DFT results

Within LMBJ, ordered Ba₀.₂₅Ca₀.₇₅GeO₃ (No. 6) (-1.2% (100) biaxial strain) is found to have a calculated smallest direct gap of 3.146 eV.
Within PBE0-1/3, Mg2HgZnSe3S (Cm) (at 1.5 GPa) is found to have a calculated smallest direct gap of 3.493 eV.
MgCN2 (R-3m) (-2% uniaxial strain along [0001]) was studied in vdW-DF-cx, where its calculated smallest direct gap equals 4.732 eV.
Within HISS, Y₃CuSe₆ (No. 2) (+2% [001] uniaxial strain) (remark: doubtful) is found to have a calculated smallest direct gap of 0.669 eV.
Within M06-SX, LuZrSbO₆ (No. 149) (using the LaZrSbO₆ cell parameters) is found to have a calculated smallest direct gap of 4.994 eV.
Within HSE06, MgBe₃Se₄ (No. 215) (-3% (001) biaxial strain) is found to have a calculated smallest direct gap of 3.371 eV, a hole mass (harmonic mean over directions) of 0.430 m_e, an energy relative to the unstrained cell of 13.08 meV/atom and a mean in-plane stress, positive in tension of -3.703 GPa.
SrCaO4 (C2/m) was studied in GW (G0W0 from r2SCAN), where its calculated smallest direct gap equals 5.482 eV.
In3GaAl3P7 (R3m) was studied in HSE06, where its calculated smallest direct gap equals 2.032 eV.
Within HSE06, Hf₂N₂Se (No. 194) (+0.8% (0001) biaxial strain) is found to have a calculated smallest direct gap of 2.750 eV.
TlSe-type In₀.₅Ga₀.₅Se (No. 140) (+2.4% (001) biaxial strain) was studied in HSEsol+SOC (remark: doubtful: the gap is so narrow that the bands may be crossed or inverted), where its calculated smallest direct gap equals 0.210 eV.
Within BEEF-vdW, Nb₃VSe₁₀ (No. 6) (+1% (001) biaxial strain) (remark: doubtful: the gap is so narrow that the bands may be crossed or inverted) is found to have a calculated smallest direct gap of 0.062 eV.
CsY₂TlSe₄ (No. 187) was studied in HSE06, where its calculated smallest direct gap equals 3.070 eV.
Within LDA, Hf3Br2Cl4 (P3m1) (-1.5% biaxial strain in the (0001) plane) is found to have a calculated smallest direct gap of 1.442 eV.
Within rev-vdW-DF2, AlBrI₂ (No. 2) (pressure: 8 GPa) is found to have a calculated smallest direct gap of 0.810 eV.
Within HSE06, Li₂TlGaSe₄ (No. 121) (shear strain of +1.5% between the [001] and [110] directions) is found to have a calculated smallest direct gap of 1.585 eV, a hole mass (harmonic mean over directions) of 0.435 m_e, an energy relative to the unstrained cell of -0.172 meV/atom and a shear stress of 0.279 GPa.
Within HSE06, chalcopyrite silver aluminum sulfide (+1% (100) biaxial strain) is found to have a calculated smallest direct gap of 3.157 eV, an energy relative to the unstrained cell of 0.932 meV/atom and a mean in-plane stress, positive in tension of 0.715 GPa. Experimentally, unstrained AgAlS2 (I-42d) has a band gap of 3.13 eV (single crystal, room-temperature gap).
POF (P21) (+3.6% uniaxial strain along [001]) was studied in SG4 (remark: doubtful: the cell may not be fully relaxed), where its calculated smallest direct gap equals 4.291 eV.
Within GW (G0W0 from HSE06), Ba2BiSbO6 (R-3) is found to have a calculated smallest direct gap of 4.556 eV and a median energy of the optical transitions of 9.272 eV.
Sr₂CaBr₆ (No. 12) (-1.5% [001] uniaxial strain) was studied in HSE06+D3, where its calculated smallest direct gap equals 5.454 eV, its energy relative to the unstrained cell equals 0.751 meV/atom and its uniaxial stress, positive in tension equals -0.459 GPa.
ordered Mg₀.₂₅Hg₀.₇₅Se (No. 12) was studied in SCAN0, where its calculated smallest direct gap equals 1.954 eV.
Within HSE06, RbSeO2F (P21/m) (+1.6% biaxial strain in the (001) plane, other dimensions held) is found to have a calculated smallest direct gap of 5.265 eV, a hole mass (harmonic mean over directions) of 3.773 m_e, an energy relative to the unstrained cell of 0.938 meV/atom and a mean in-plane stress, positive in tension of 0.605 GPa.
Within HSE12, CaTeF₆ (No. 71) (using the SrTeF₆ cell parameters) is found to have a calculated smallest direct gap of 6.055 eV.
Within B1WC, Sc₂CF₂ (No. 166) (shear strain of +2.25% between the [112̄0] and [0001] directions) is found to have a calculated smallest direct gap of 2.411 eV.
Within MN12-SX, C₂HgN₂ (No. 122) is found to have a calculated smallest direct gap of 6.584 eV.
Within DD-r2SCANH, ordered Sc₀.₄In₀.₄Al₀.₂N (No. 160) is found to have a calculated smallest direct gap of 2.756 eV.
Within TPSSh, Cd2AlNS2 (Cmc21) is found to have a calculated smallest direct gap of 2.371 eV.
ordered Cd₀.₂₅Zn₀.₇₅S (No. 115) was studied in HSE06, where its calculated smallest direct gap equals 2.980 eV. Measurements on Cd0.25Zn0.75S (alloy, P63mc) find a band gap of 3.2 eV (film, optical absorption).
ordered PbMgS₀.₅Se₁.₅ (No. 99) (pressure: 3 GPa) was studied in HSE06, where its calculated smallest direct gap equals 1.453 eV.
Within HSEsol, B₄NP₂As (No. 25) is found to have a calculated smallest direct gap of 0.282 eV.
Within HSEsol, BaPbTi₂O₆ (No. 8) is found to have a calculated smallest direct gap of 3.734 eV.
Within CAM-B3LYP+SOC, BaSr₂Bi₂O₆ (No. 139) is found to have a calculated smallest direct gap of 3.596 eV.
zinc telluride (No. 186) (+1% (0001) biaxial strain) was studied in GGA-PBEsol, where its calculated smallest direct gap equals 1.225 eV. When unstrained ZnTe (F-43m) is measured, the band gap is 2.26 eV (bulk).